Calculated properties

- La2O2Te (space group I4/mmm): hybrid DFT (HSE06) volume per atom 22.3 Å³ per atom; vs measured: volume 22.13 Å³/atom (diffraction)
- FeB-type PtY (space group Pnma): optB86b-vdW volume per atom 21.8 Å³ per atom
- Gd2MoO6 (space group P212121): DFT (r2SCAN) volume per atom 13.4 Å³ per atom
- MgS (space group F-43m): r2SCAN+rVV10 volume per atom 22.5 Å³ per atom; vs measured: MgS (Fm-3m): volume 17.61 Å³/atom (diffraction)